Simulation summary

r2SCAN meta-GGA predicts that the (11-20) surface plane of thallium indium disulfide-II (7.7 Å film) (remark: doubtful: it includes the strain energy of another functional's geometry) has a surface energy per unit area of 0.28 J m-2.

DFT (PBE) gives the (001) surface plane of Al3Ni2Rh in C2/m, monoclinic (12.4 Å film) a density of states within about 0.2 eV of the Fermi energy of 0.524 states/eV per atom.

HSE06@PBE predicts that a freestanding sheet of ordered GeS0.5Se0.5 in Pmc21, orthorhombic (2 layers) (remark: doubtful) has an ionization potential of 4.90 eV. Experimentally, GeS0.5Se0.5 (alloy, Pnma) has an ionisation energy of 5.6 eV (XPS).

DFT (PBE) predicts that the (11-20) surface plane of TiSiC2 in P3m1, trigonal (8.0 Å film) has an ionization potential of 4.12 eV.

DFT (PBEsol) gives a (10-10) thin film of diniobium carbide (about 8 Å thick, with V for the outermost Nb) a density of states within about 0.2 eV of the Fermi energy of 0.820 states/eV per atom, a DOS spin polarization near E_F of 14.68 % and a maximum atom-resolved spin moment of 1.075 μ_B.

MACE-MPA-0 (machine-learned potential) predicts that layered TiLiO2 has a V/N of 9.4 A^3/atom.

DFT (PBEsol) predicts that Se_Bi in lithium bismuthide in P63/mmc, hexagonal (1 in 6) has a lattice constant a of 4.718 Å, a unit cell dimension c of 8.407 Å, an average distance from the dopant site to its 11 nearest neighbors of 2.944 Å and a relative change in volume per atom of -2.624 %.

HSE06@PBE gives the (11-20) surface plane of CdPbSSe in R3m, rhombohedral (6.2 Å film) an ionization potential of 5.70 eV.